Within r2SCAN+D3(BJ), I3 Sc1 in P63/m (starting from the P63 structure) is found to have a ΔE (vs. P63/m phase) of 0.00 meV per atom. Ca1 Fe1 O1 Te1 in P21/m ((001) biaxial strain, ε = -1%) was studied in B3PW91, where its largest atomic spin magnetic moment equals 3.485 Bohr magnetons. Within r2SCAN+D3(BJ), Ag1 C1 N1 in R3m (remark: doubtful: it relaxed to a cell whose proportions differ from the given one's by over 8%) is found to have a mh* (harmonic average over directions) of 1.361 m0. ReWTe4 in P-3m1 was studied in OFR2, where its N(E) within ~0.4 eV of EF equals 0.411 states/eV per atom, its near-EF spin polarization equals 26.67 % and its largest atomic spin magnetic moment equals 0.817 Bohr magnetons. W2MoGa2 in P4/mbm was studied in PET-OMAD-S (machine-learned potential), where its E_f equals 0.24 eV per atom. Within DFT (PBEsol), La1 O3 Y1 in R-3 (pressurized to 9 GPa) is found to have a calculated minimum direct band gap of 4.350 eV. Within EAM (force field), Pd1 Ti1 in P4/nmm is found to have a cell volume per atom of 16.7 A^3/atom. In experiments on Pd1 Ti1 (Pm-3m), the volume is 16.08 Å³/atom (diffraction). Within r2SCAN meta-GGA, ordered Sn0.6Si0.1Ge0.3 in Imm2 (pressurized to 0.5 GPa) is found to have a longest Si bond length in the first coordination shell of 2.622 Å and a (V − V0)/V0 of -0.946 %. Mn1 Ni14 Sn1 in P4/mmm was studied in PBEsol+DMFT, where its largest persistent d-electron local moment in the paramagnet equals 3.663 Bohr magnetons and its maximum equal-time d-shell moment equals 3.807 Bohr magnetons. Within r2SCAN meta-GGA, Fe6IrSi in R-3m (on the lattice of Fe6IrGa) is found to have a polycrystalline shear wave velocity of 2.481 km/s and a Debye temperature from elastic constants of 357.2 K. As1 K1 Na1 Rb1 in P63mc (at the lattice parameters of RbKNaSb) was studied in HSE06 hybrid DFT, where its calculated bandgap equals 0.41 eV. Within r2SCAN meta-GGA, Ca1 Cu4 In1 in F-43m ((110) biaxial strain, ε = +2%) is found to have a calculated bandgap of 0.00 eV. Ge2 Hf2 Ni1 Pt1 in R3m was studied in r2SCAN meta-GGA, where its cell volume per atom equals 17.8 A^3/atom. Bi1 Pd2 in Cmc21 was studied in HSEsol, where its N(E) within ~0.4 eV of EF equals 0.251 states/eV per atom. Within HSE06 hybrid DFT, Cd7 Cu1 in Fmmm (at the lattice parameters of Ag7Cu) is found to have a calculated bandgap of 0.00 eV. Os2 Sn1 Zr1 in Fm-3m was studied in optB86b-vdW, where its lowest zone-center optical phonon frequency (negative if imaginary) equals 151.4 cm-1.